DFT results

crystal & space group & case & theory & remark & result & measured \\
\hline
CsCl-type RbI & Pm-3m & - & PET-MAD-S 1.6+D3(BJ) (machine-learned potential) & - & cell volume per atom 41.9 Å^3/atom & RbI (Fm-3m): volume = 49.47 Å³/atom (diffraction) \\
TiZrSe4 & Imma & - & PET-MAD-S 1.6 (machine-learned potential) & - & cell volume per atom 24.4 Å^3/atom & TiZrSe4 (P2/m): volume = 23.13 Å³/atom (diffraction) \\
Sb$_2$TlP$_3$ & P-6m2 & - & DFT (PBEsol) & - & cell volume per atom 27.2 Å^3/atom & - \\
ilmenite-type calcium stannate & - & uniaxially strained by +0.5% along [0001] & DFT (PBEsol) & - & static k value 10.8 & unstrained CaSnO3 (Pnma): static permittivity = 14 (ceramic) \\
LiMn6In3Sb3 & P-6m2 & - & SevenNet-0 (machine-learned potential) & - & single-crystal elastic constant C44 30.82 GPa & - \\
CdHg$_2$Te$_3$ & C2 & uniaxially strained by +1.5% along [100] & DFT (PBE) & - & wavenumber of the lowest-lying optical phonon at the Brillouin zone centre (negative if imaginary) 17.43 1/cm & - \\
CsF (cesium fluoride) & F-43m & - & PBE+SOC & - & bulk modulus B 21 GPa & CsF (NaCl structure, Fm-3m): bulk modulus = 23.89 GPa (298 K, from single-crystal elastic constants) \\
Cd$_2$HgZnS$_4$ & P3m1 & ordered, space group P3m1, 10% unlike pairs & PET-OMat-S (machine-learned potential) & - & cell volume per atom 24.8 Å^3/atom & - \\
SbInSe2Te & - & sheet, +1% biaxial strain in its plane & HSE06@PBE & - & computed energy band gap 0.71 eV & - \\
AlB2-type vanadium diboride & P6/mmm & uniaxially strained by -0.8% along [1-100] & DFT (PBE) & - & average Poisson strain 0.147 % & - \\
NaMn$_4$O$_8$ & R-3m & - & DFT (PBE) & - & largest on-site spin moment 2.694 μB & - \\
CoPt$_2$Ni & Pmm2 & - & MACE-MPA-0 (machine-learned potential) & - & E$_{form}$ -0.06 eV per atom & - \\
Ti$_4$Co$_5$Pt & P4/mmm & +2% biaxial strain parallel to (001) & DFT (PBE) & - & cell volume per atom 13.4 Å^3/atom & - \\
Ga$_3$Se$_2$S & Cm & - & PET-OMat-S+D3(BJ) (machine-learned potential) & - & bulk modulus B 32 GPa & - \\
ordered Si$_{0.375}$Ge$_{0.625}$ & Cm & under biaxial strain of +1.5% in the (001) plane, other dimensions fixed & GFN1-xTB (tight binding) & doubtful: the gap is so narrow that the bands may be crossed or inverted & computed min. direct gap 0.141 eV & - \\
Hf$_2$ZrGeO$_8$ & P2 & - & DFT (PBE) & - & cell volume per atom 13.5 Å^3/atom & - \\